Within PBE, the (001) surface of monoclinic ZrO2 in P21/c (5.2 Å film) is found to have a valence band maximum below the vacuum level of 6.80 eV.

Within PBE, the (010) surface of InSn in C2/m (9.9 Å film) (remark: doubtful: it includes the strain energy of another functional's geometry) is found to have a surface energy of 0.35 J m-2.

Within LDA, a (0001) film of Pt2Rh (about 14 Å thick ({111} on the underlying cubic axes)) is found to have a calculated band gap E_g of 0.00 eV.

A (100) slab of cohenite (iron carbide) (7.5 Å thick film) was studied in PBE, where its magnetization M equals 1.56 μ_B/atom.

Within PBE0@PBE, the (11-20) surface of GaAlN2 in P3m1 (7.9 Å film) is found to have a calculated lowest direct band-gap energy E_dir of 4.141 eV.

Within PBE, a (10-10) slab of titanium monoxide in P-62m (7.1 Å thick film) is found to have a D(E) averaged from about 0.2 eV below to about 0.2 eV above E_F of 0.699 states/eV per atom.

Within PBE, a neutral O-site vacancy (V_O) (site 1 of 4) in Lu2TaNbO8 in P2 (periodic cell with 24 atoms) is found to have a maximum change in position of a host atom of 0.107 angstrom.

Fe2SeTe in P-6m2 was studied in PBE, where its lattice parameter a equals 4.000 angstrom, its lattice parameter c equals 5.057 angstrom, its crystal density equals 7.542 g/cc, its mean nearest-neighbour distance equals 2.521 angstrom and its shortest interatomic distance equals 2.409 angstrom.

Within PBEsol, AgAuRe2O8 in I-4 (remark: doubtful) is found to have an orientationally averaged effective hole mass (harmonic average) of 2.058 m₀.

Within r²SCAN, a sheet of GaTaTe4 in P2/m (1 layer) is found to have an E_vac − E_F of 4.87 eV.

Cd2HgZnS4 in P3m1 was studied in LDA, where its Voigt–Reuss–Hill shear modulus equals 17.39 GPa, its Young's modulus (Voigt–Reuss–Hill average) equals 48.23 GPa, its elastic stiffness c11 equals 90.85 GPa and its elastic stiffness c12 equals 59.26 GPa.

A (001) slab of B1 lead telluride (9.7 Å thick film) was studied in WC, where its EA equals 3.77 eV. Experiment gives PbTe (Fm-3m) an electron affinity of 4.6 eV (photoemission).

Within PBEsol, FeRu in P4/mmm is found to have a crystal density of 11.13 g/cc, a mean nearest-neighbour distance of 2.539 angstrom, an average distance from Ru to its 12 nearest neighbors of 2.549 angstrom and an average distance from Fe to its 12 nearest neighbors of 2.549 angstrom.

Within LDA, K2PtC2 in P-3m1 is found to have a calculated band gap E_g of 0.98 eV.

Within r²SCAN, In5GaAl2N8 in Cm is found to have a lattice parameter a of 22.66 angstrom, a lattice constant b of 3.372 angstrom, a lattice parameter c of 5.904 angstrom and a conventional-cell β of 104.6 degrees.

Within PBEsol, a neutral Ga-site vacancy (V_Ga) in InGa2P3 in I-4m2 (30-atom host supercell, chemical potentials taken from the elemental phases) is found to have a defect formation enthalpy ΔH_f of 4.34 eV.

A 2D sheet of Sn2SSe3 in Pm (number of layers: 2) was studied in rev-vdW-DF2 (remark: doubtful), where its EA equals 5.62 eV.

Within MACE-MPA-0 (machine-learned potential), a neutral O-site vacancy (V_O) (next to 1 Al and 1 Ta) in langasite-type Sr3Al3Si2TaO14 (46-atom host supercell, chemical potentials taken from the elemental phases) is found to have a defect formation enthalpy ΔH_f of 6.26 eV.

Within rVV10, a 2D sheet of MgSiTe3 in R3m (layer number N = 1) is found to have a calculated band gap E_g of 0.00 eV.

Within r²SCAN, a neutral N-site vacancy (V_N) (site 2 of 4) in YSc5N6 in P2/m (periodic cell with 24 atoms) is found to have a mean outward NN displacement Δr around the defect of 0.072 angstrom and a maximum change in position of a host atom of 0.086 angstrom.

Within PBE, AgHf2Sb3 in P-4m2 is found to have a D(E) averaged from about 0.4 eV below to about 0.4 eV above E_F of 0.483 states/eV per atom.

A neutral Hf-on-Zr antisite defect (Hf_Zr) in a sheet of HfZrSe4 (periodic cell with 36 atoms) was studied in PBEsol, where its valence band maximum below the vacuum level equals 5.49 eV.

The (010) surface of monoclinic HfO2 in P21/c (7.8 Å film) was studied in PBEsol, where its mean nearest-neighbour distance equals 2.008 angstrom, its separation of the film's two opposite outermost atomic planes equals 6.742 angstrom and its shortest interatomic distance equals 1.913 angstrom.

Within LAK, Al2InF9 in P-3m1 is found to have an E_f of -3.59 eV per atom.